{"compound": "Zr₃Ge₂SiN₈", "space_group": "Imm2, #44", "method": "GGA-PBEsol", "lattice constant a [Å]": 5.894, "lattice constant b [Å]": 6.192, "lattice constant c [Å]": 9.082}
{"compound": "In₃GaPAs₃", "space_group": "P3m1, #156", "method": "r²SCAN", "lattice constant a [Å]": 8.392, "lattice constant c [Å]": 13.83}
{"compound": "Föppl-structure dilithium peroxide", "method": "GGA-PBEsol", "lattice constant a [Å]": 3.125, "lattice constant c [Å]": 7.559, "density [g/cm³]": 2.383, "mean distance to the nearest neighbour [Å]": 1.787, "mean distance from Li to its 6 nearest neighbours [Å]": 2.043, "expt.": "a = 3.142, c = 7.65 Å (experimental geometry quoted from Föppl), density 2.31 g/cm³ (hexagonal, 298 K)"}
{"compound": "Pd2In3", "space_group": "P-3m1", "system": "Cu substituting for In (11-fold site), 1 in 18", "method": "r²SCAN", "lattice constant a [Å]": 4.539, "lattice constant c [Å]": 5.523, "mean distance from the doped site to its 11 nearest neighbours [Å]": 2.932, "change in volume per atom [%]": -1.195}
{"compound": "Fe₃PtN", "space_group": "R3̄m, #166", "system": "substitutional C impurity at the N site, 1 out of 7", "method": "r²SCAN", "lattice constant a [Å]": 5.446, "lattice constant c [Å]": 6.673, "mean distance from the doped site to its 6 nearest neighbours [Å]": 1.934, "change in volume per atom [%]": 0.360}
{"compound": "W₂MoSe₂Te₄", "space_group": "P3m1, #156", "method": "r2SCAN+rVV10", "lattice constant a [Å]": 3.457, "lattice constant c [Å]": 21.53}
{"compound": "PdTe", "system": "(11-20) film, about 10 Å thick", "method": "GGA-PBEsol", "lattice constant a [Å]": 5.612, "lattice constant b [Å]": 7.202, "mean distance to the nearest neighbour [Å]": 2.686, "height between the outermost atoms [Å]": 8.258}
{"compound": "HfZr₃SeTe₇", "space_group": "Pm, #6", "method": "r2SCAN+D3(BJ)", "lattice constant a [Å]": 6.841, "lattice constant b [Å]": 3.960, "lattice constant c [Å]": 13.40}
{"compound": "Nb6Mn5Ru", "space_group": "Immm", "method": "GGA-PBEsol", "lattice constant a [Å]": 4.312, "lattice constant b [Å]": 6.103, "lattice constant c [Å]": 12.92, "density [g/cm³]": 9.119, "mean distance to the nearest neighbour [Å]": 2.613, "shortest distance between two atoms [Å]": 2.602}
{"compound": "TiMoAlN", "space_group": "P6₃mc, #186", "method": "r²SCAN", "lattice constant a [Å]": 2.962, "lattice constant c [Å]": 13.62}
{"compound": "Sr₆MgAg", "system": "(100) surface slab, thickness ≈ 9 Å, indexed as {110} in the underlying tetragonal cell", "method": "GGA-PBEsol", "lattice constant a [Å]": 5.711, "lattice constant b [Å]": 20.39, "mean distance to the nearest neighbour [Å]": 3.550, "height between the outermost atoms [Å]": 5.873}
{"compound": "GdCd₂", "space_group": "P6/mmm, #191", "system": "substitutional Lu impurity at the Gd site, x_Lu = 8.33%", "method": "GGA-PBEsol", "lattice constant a [Å]": 4.912, "lattice constant c [Å]": 3.370, "mean distance from the doped site to its 14 nearest neighbours [Å]": 3.291, "change in volume per atom [%]": -0.382}
{"compound": "Ru2Si", "space_group": "Pnma", "method": "r²SCAN", "lattice constant a [Å]": 5.270, "lattice constant b [Å]": 4.008, "lattice constant c [Å]": 7.401}
{"compound": "TiTaW₄", "space_group": "Cmmm, #65", "system": "substitutional vanadium impurity at the Ti site, 1 out of 6", "method": "r²SCAN", "lattice constant a [Å]": 4.483, "lattice constant b [Å]": 9.621, "lattice constant c [Å]": 4.484, "mean distance from the doped site to its 8 nearest neighbours [Å]": 2.757, "change in volume per atom [%]": -0.504}
{"compound": "SrMg4Zn", "space_group": "Pmma", "system": "Ag substituting for Mg (next to 6 Mg, 4 Sr and 2 Zn), 1 in 16", "method": "r²SCAN", "lattice constant a [Å]": 8.504, "lattice constant b [Å]": 4.467, "lattice constant c [Å]": 7.940, "mean distance from the doped site to its 12 nearest neighbours [Å]": 3.271, "change in volume per atom [%]": -1.479}
{"compound": "Pd₂Ni₃GeSi₃", "space_group": "Amm2, #38", "method": "r²SCAN", "lattice constant a [Å]": 3.590, "lattice constant b [Å]": 10.78, "lattice constant c [Å]": 6.010}